Simulation summary

Q: What does r2SCAN meta-GGA give for an atomically thin sheet of MoReS4?
A: The DOS near EF (about ±0.2 eV) is 0.563 states/eV per atom.

Task: estimate the r2SCAN meta-GGA result for InGa6As6Sb (space group R3m) (at 4 GPa).
Answer: cell volume per atom 23.1 Å3/atom

Task: estimate the DFT-LDA result for Nb2VReS8 (space group #44).
Answer: DOS near EF (about ±0.4 eV) 0.410 states/eV per atom

Task: estimate the HSE06+D3(BJ) result for C14H16Cl2N2O6 (space group #2) (pressure: 2 GPa).
Answer: calculated Eg 2.43 eV

Q: What does r2SCAN meta-GGA give for Ni3Fe (space group #194)?
A: The cell volume per atom is 10.8 Å3/atom.
As measured, Ni3Fe (Pm-3m) has a volume of 11.14 Å³/atom (diffraction).

Q: What does mBJ give for RbLiCuP (space group #11) (remark: doubtful)?
A: The direction-averaged hole mass mh (harmonic mean) is 0.459 m_e.

Task: estimate the DFT (PBEsol) result for CsNbS3 (space group #38).
Answer: calculated minimum vertical band gap 1.618 eV

Task: estimate the GFN1-xTB (tight binding) result for InAl3As3Bi (space group #38) (remark: without LO-TO splitting).
Answer: highest optical phonon frequency at Γ 359 cm⁻¹